First-principles data

When Ti2S (space group P63/mmc) (on the lattice of Hf2S) is calculated with PBEsol (remark: without LO-TO splitting), the highest zone-center phonon is 244 cm⁻¹.
When InGaSSe2 (space group R3m, no. 160) is calculated with optB88-vdW, the formation energy is -0.62 eV per atom.
We ran r²SCAN on Ba2N2Br (space group C2/c, no. 15) (ε_[100] = -2.4%, uniaxial) and found that its lowest optical phonon at the zone centre (negative if imaginary) is 60.80 cm⁻¹.
We ran PBEsol on Pb2Sn2HgS5 (space group Cm, no. 8) and found that its bulk modulus is 46 GPa.
When KAuO2 (space group Cmcm, no. 63) ((001)-plane biaxial strain: +0.75%) is calculated with r²SCAN (remark: without LO-TO splitting), the highest zone-center phonon is 607 cm⁻¹.
We ran PBEsol on YScGe (space group P4/nmm, no. 129) and found that its density of states within about 0.2 eV of the Fermi level is 1.099 states/eV per atom, its shear modulus (Hill average) is 51.96 GPa, its Young's modulus (Hill average) is 127.7 GPa, its elastic constant C11 is 123.6 GPa, its elastic constant C12 is 60.73 GPa and its elastic constant C13 is 39.59 GPa.
When BaGa2Se2Te2 (space group Cccm) is calculated with LDA, the volume is 30.3 Å³ per atom.
We ran rev-vdW-DF2 on ScInO3 (space group Pmn21) and found that its electron effective mass is 0.32 electron masses.
We ran r²SCAN on rhombohedral LaFeO3 (space group R-3c) (-1% uniaxial strain along [0001]) and found that its volume is 12.1 Å³ per atom. As measured, unstrained LaFeO3 (Pnma) has a volume of 12.14 Å³/atom (275 K, diffraction).
We ran N12 on HfMoWC2 (space group R3m, no. 160) and found that its density of states within about 0.2 eV of the Fermi level is 0.681 states/eV per atom.
We ran SevenNet-l3i5 (machine-learned potential) on NiSn (space group P21/m) (on the lattice of CuSn) (remark: without LO-TO splitting) and found that its highest zone-center phonon is 159 cm⁻¹.
When Ba2CaRuSe6 (space group I4/m, no. 87) is calculated with r²SCAN, the density of states within about 0.2 eV of the Fermi level is 0.326 states/eV per atom, the shear modulus (Hill average) is 21.94 GPa, the Young's modulus (Hill average) is 57.92 GPa, the elastic constant C11 is 108.4 GPa, the elastic constant C12 is 47.64 GPa and the elastic constant C13 is 22.11 GPa.
When CuSiAsS (space group R3m, no. 160) is calculated with PET-OMAD-S (machine-learned potential), the volume is 18.7 Å³ per atom.
We ran PBEsol on ScPd2AgGa2 (space group P-3m1, no. 164) and found that its elastic constant C33 is 144.5 GPa, its elastic constant C44 is 38.14 GPa, its Poisson's ratio (Hill average) is 0.356, its longitudinal speed of sound in a polycrystal is 4.555 km/s, its transverse speed of sound in a polycrystal is 2.156 km/s and its elastic Debye temperature is 286.8 K.
When B20 CrGe (space group P213) is calculated with HSE12 (remark: doubtful), the volume is 16.6 Å³ per atom.
When Ga3B2P3Sb2 (space group R3m) (+1% biaxial strain in the (0001) plane) is calculated with r²SCAN, the volume is 19.9 Å³ per atom.
We ran r²SCAN on AlGa2B2P5 (space group R3m, no. 160) (under 1.5 GPa) and found that its lattice constant a is 3.582 Å, its lattice constant c is 44.80 Å, its density is 3.432 g/cm³, its mean distance to the nearest neighbour is 2.124 Å and its mean distance from the Al site to its 4 nearest neighbours is 2.290 Å.
We ran PBEsol on ordered Al0.5Ga1.5Te3 (space group P1, no. 1) and found that its bulk modulus is 27 GPa.
We ran PBEsol on Ca4NBiTe (space group Cmcm, no. 63) and found that its bulk modulus is 48 GPa.
We ran PET-OMAD-S (machine-learned potential) on HgPb3Se4 (space group P-43m, no. 215) and found that its highest zone-centre vibration of the computed cell is 155.9 cm⁻¹.
When RuIr5 (space group Cmmm, no. 65) ((001)-plane biaxial strain: +1%) is calculated with r²SCAN, the volume is 14.3 Å³ per atom.
When L12-ordered Au3Cu ((110)-plane biaxial strain: -1%) is calculated with r²SCAN, the calculated band gap is 0.00 eV. When unstrained Au3Cu (ordered L1_2, Pm-3m) is measured, the band gap is 0 eV (metallic, no gap).
We ran SevenNet-0+D3(BJ) (machine-learned potential) on Sr2ScNbO6 (space group R-3, no. 148) and found that its formation energy is -3.21 eV per atom.
We ran optB88-vdW on CaBr2Cl2 (space group P-1, no. 2) (remark: doubtful) and found that its electron effective mass is 1.12 electron masses.